Simulation summary

Within r2SCAN+U+rVV10, tetragonal Tl<sub>2</sub>VBr<sub>5</sub>Cl (I4mm, tetragonal) is found to have an atomic volume of 28.5 Å³/atom. Within DFT-r2SCAN, cubic ScCo<sub>2</sub>Ge (Fm-3m, cubic) is found to have an atomic volume of 13.2 Å³/atom. trigonal ErAgP<sub>2</sub>Se<sub>6</sub> (P-31c, trigonal) was studied in r2SCAN+rVV10, where its atomic volume equals 25.2 Å³/atom. triclinic RbPtH<sub>2</sub>Cl<sub>8</sub> (P-1, triclinic) was studied in r2SCAN+rVV10, where its atomic volume equals 23.7 Å³/atom. Ag13Au3 (Amm2) was studied in DFT-r2SCAN, where its atomic volume equals 17.3 Å³/atom. Within r2SCAN+U, triclinic CdNi(TeO<sub>3</sub>)<sub>2</sub> (P1, triclinic) is found to have an atomic volume of 13.8 Å³/atom. Rb2Pd2NpTe4 (C2/m) was studied in r2SCAN+rVV10, where its atomic volume equals 31.4 Å³/atom. hexagonal PdPtGe (P6<sub>3</sub>mc, hexagonal) was studied in DFT-r2SCAN, where its atomic volume equals 16.0 Å³/atom. triclinic C<sub>17</sub>H<sub>15</sub>BrO<sub>4</sub> (P-1, triclinic) was studied in r2SCAN+rVV10, where its atomic volume equals 10.0 Å³/atom. Within r2SCAN+rVV10, monoclinic Cu<sub>3</sub>InTiTe<sub>4</sub> (P2<sub>1</sub>/m, monoclinic) is found to have an atomic volume of 26.1 Å³/atom. monoclinic TlNiRu<sub>2</sub>O<sub>8</sub> (C2/m, monoclinic) was studied in r2SCAN+U, where its atomic volume equals 15.5 Å³/atom. Within r2SCAN+rVV10, monoclinic C<sub>6</sub>H<sub>4</sub>Br<sub>2</sub>O (P2<sub>1</sub>/c, monoclinic) is found to have an atomic volume of 12.9 Å³/atom. Experimentally, C6H4Br2O (P21/c) has a volume of 13.47 Å³/atom (150 K, diffraction).